Calculated properties

According to PBEsol, Sn3Ni2Ag7 in P3m1, no. 156 has a volume of 18 Å³/atom.
As measured, AgGaSe2 (I-42d) at ambient pressure has a volume of 24.42 Å³/atom (diffraction). At the HSE06 level, chalcopyrite AgGaSe2 in I-42d (at 2 GPa) shows a volume of 24 Å³/atom.
According to SevenNet-0 (machine-learned potential), PtCo2FeN in P4/mmm, no. 123 ((001) in-plane biaxial strain of +2%) has a volume of 11 Å³/atom.
According to LDA, Al2Cr3ZrC2 in P3m1, no. 156 has a volume of 12 Å³/atom.
At the PBEsol level, Au4Zn2Al in I4/mmm (+2.4% biaxial strain in the (001) plane) shows a volume of 17 Å³/atom.
According to PBEsol, InAl3NSb3 in Pmm2 has a volume of 24 Å³/atom.
Experiment gives C28H18N2O2 (P21/c) at ambient pressure a volume of 9.75 Å³/atom (296 K, diffraction). At the rVV10 level, C28H18N2O2 in P21/c, no. 14 (under 6 GPa pressure) shows a volume of 8 Å³/atom.
At the HSEsol level, BaPb6 in Cmcm shows a volume of 36 Å³/atom.
According to LDA, AlNiPdHf in F-43m, no. 216 has a volume of 15 Å³/atom.
At the SevenNet-0+D3(BJ) (machine-learned potential) level, MgIn2O4 in Cmce shows a volume of 13 Å³/atom.
According to PBEsol, cesium hexafluoroaurate in R-3, no. 148 has a volume of 18 Å³/atom.
Experimentally, MnSi (P213) has a volume of 11.82 Å³/atom (diffraction). According to PBEsol, MnSi in Pm-3m has a volume of 11 Å³/atom.